Computed values

- NbLaBa<sub>2</sub>O<sub>6</sub> in C2/m, biaxial ε<sub>∥</sub> = -3.6%, (001) plane: DFT-PBEsol cell volume per atom 15.3 Å³ per atom; vs measured: unstrained NbLaBa2O6 (C2/m): volume = 15.61 Å³/atom (300 K, diffraction)
- VWSe<sub>4</sub> in Cmmm: MACE-MPA-0 (machine-learned potential) cell volume per atom 21.7 Å³ per atom
- ZrHf<sub>3</sub>Ba<sub>4</sub>S<sub>12</sub> in P-1: PET-OMat-S+D3(BJ) (machine-learned potential) cell volume per atom 24.3 Å³ per atom
- Hg<sub>4</sub>P in R-3m: PET-OMat-S (machine-learned potential) (remark: doubtful: it relaxed to a cell whose proportions differ from the given one's by over 8%) cell volume per atom 24.5 Å³ per atom